Simulation summary

compound  space group  case  functional  remark  result  experiment
B6Sb  R-3m  -  PBE  without LO-TO splitting  highest zone-center phonon frequency 964 cm⁻¹  -
BiSe  Fm-3m  -  PBE+D3(BJ)  -  density 8.548 g/cm³; mean distance to the nearest neighbour 3.035 Å; lattice constant a 6.071 Å; shortest distance from Bi to another atom 3.035 Å  a = 5.99 Å (halite, 298 K); BiSe (nevskite, P-3m1): density 8.31 g/cm³ (from X-ray cell)
ZnHgS2  P4/mmm, tetragonal  -  PBE  -  bulk modulus 75 GPa  -
Ca2TiSnO6  Pmm2  -  optB86b-vdW  doubtful  hole mass (harmonic mean over directions) 1.601 m_e  -
indium(II) telluride  C2/m, monoclinic  -  PBE0@PBE  doubtful: the step to a band edge, which was taken from another method's bands, may not hold here  calculated smallest direct gap 1.149 eV  InTe (tetragonal TlSe-type, I4/mcm): band gap 0.4 eV (77 K, scanning tunnelling spectroscopy)
LaPd3N2I2  Cc, monoclinic  -  BLYP  -  formation energy -0.3 eV per atom  -
ZrNbN2  P4/mmm, tetragonal  -3% uniaxial strain along [110]  PET-OMat-S (machine-learned potential)  -  energy relative to the unstrained cell 17.52 meV/atom; uniaxial stress, positive in tension -17.09 GPa  -
Ni2Ge  P63/mmc  -  PBEsol  -  volume 11 Å³ per atom  -
Sc2Y2AlN5  C2/m, monoclinic  -  MACE-MPA-0+D3(BJ) (machine-learned potential)  -  shear modulus (Hill average) 123.2 GPa; Young's modulus (Hill average) 302.5 GPa; Poisson's ratio (Hill average) 0.227; longitudinal speed of sound in a polycrystal 8.305 km/s; transverse speed of sound in a polycrystal 4.934 km/s; elastic Debye temperature 711.2 K  -
hexagonal WSi2  P6222  -  LDA  -  elastic constant C44 149.4 GPa  -
Pt3NiGeSi3  Pm, monoclinic  -  PBEsol  -  formation energy -0.6 eV per atom  -
ZrMnAuIn  P4mm, tetragonal  +2% biaxial strain in the (110) plane  PBE  -  volume 20 Å³ per atom  -
MoCo2  Fd-3m  -  PBE  -  density of states within about 0.2 eV of the Fermi level 1.616 states/eV per atom; spin polarisation near the Fermi level -24.31 %; largest spin moment on one atom 0.666 μB  -
BaZrIn6  P4/mmm  +2% uniaxial strain along [001]  PBEsol  -  volume 25 Å³ per atom  -
KSrFe4As4  C2/m, monoclinic  -0.5% uniaxial strain along [001]  PBEsol  -  density of states within about 0.2 eV of the Fermi level 0.812 states/eV per atom  -
WMoSe6  P4/mmm, tetragonal  -  PBE  -  density of states within about 0.2 eV of the Fermi level 0.783 states/eV per atom  -
TiSi2O6  C2, monoclinic  -2.4% uniaxial strain along [010]  rigid-ion Morse (force field)  -  volume 14 Å³ per atom  -
LiCoF4  P21/c, monoclinic  -1% uniaxial strain along [100]  MACE-MPA-0 (machine-learned potential)  not the ground state  energy relative to the unstrained cell 0.196 meV/atom; uniaxial stress, positive in tension -0.554 GPa  -
Ga2AsSb  Pmm2, orthorhombic  +1% biaxial strain in the (001) plane  PBE  -  longest distance from Sb to its first shell of neighbours 2.705 Å; strain normal to the (001) plane -0.901 %  -
Sc5In2N7  C2/m, monoclinic  -  r2SCAN  -  shortest distance from N to its first shell of neighbours 2.229 Å; longest distance from N to its first shell of neighbours 2.333 Å  -
TmCr6Sb6  Cmcm  -  PBE  -  volume 19 Å³ per atom  -
Co2Zn3O5  P-1, triclinic  -  PBE+U  -  largest spin moment on one atom 2.690 μB  -
elemental iron  I4/mmm, tetragonal  +2.4% uniaxial strain along [001]  PBE  -  lattice constant a 2.411 Å; lattice constant c 3.771 Å; density 8.457 g/cm³; mean distance to the nearest neighbour 2.411 Å; shortest distance from Fe to its first shell of neighbours 2.411 Å; longest distance from Fe to its first shell of neighbours 2.542 Å  unstrained Fe (Im-3m): density 7.9 g/cm³ (99.95% pure)
Al4HfTiO10  Amm2, orthorhombic  +1.2% biaxial strain in the (001) plane  r2SCAN  -  lattice constant a 10.03 Å; lattice constant b 3.653 Å; lattice constant c 9.360 Å; density 4.786 g/cm³; mean distance to the nearest neighbour 1.869 Å; shortest distance from O to its first shell of neighbours 1.800 Å  -
Fe5Co2Pd2Ni  Amm2, orthorhombic  +2% uniaxial strain along [100], other dimensions held  PBEsol  -  density of states within about 0.2 eV of the Fermi level 0.876 states/eV per atom; spin polarisation near the Fermi level -65.94 %; largest spin moment on one atom 2.826 μB; energy relative to the unstrained cell 3.923 meV/atom; uniaxial stress, positive in tension 5.081 GPa  -
Li2PdO2  Immm  +1% biaxial strain in the (100) plane  RPBE  -  volume 11 Å³ per atom  unstrained Li2PdO2 (Immm): volume 10.41 Å³/atom (diffraction)
elemental bismuth-V  -  -  PBEsol  -  density 11.50 g/cm³; mean distance to the nearest neighbour 3.397 Å; lattice constant a 3.922 Å; shortest distance from Bi to another atom 3.397 Å  Bi (α, R-3m): density 9790 kg/m³ (293 K)
BaSnZr2O6  P4/mmm, tetragonal  -  PBE0@PBE  -  calculated smallest direct gap 4.742 eV  -
HfZrCN  R3m, rhombohedral  -  PBE  doubtful: it includes the strain energy of another functional's geometry  energy relative to the P2/m (form 1) structure -2.810 meV/atom  -
Ag4STe  R-3m, rhombohedral  -  LDA  -  formation energy 0.1 eV per atom  -
CdSc2O4  Fd-3m, cubic  -  PBEsol  -  calculated band gap 2.6 eV  -
InGaAs2  P3m1, trigonal  -  PBE  -  elastic constant C44 24.77 GPa  -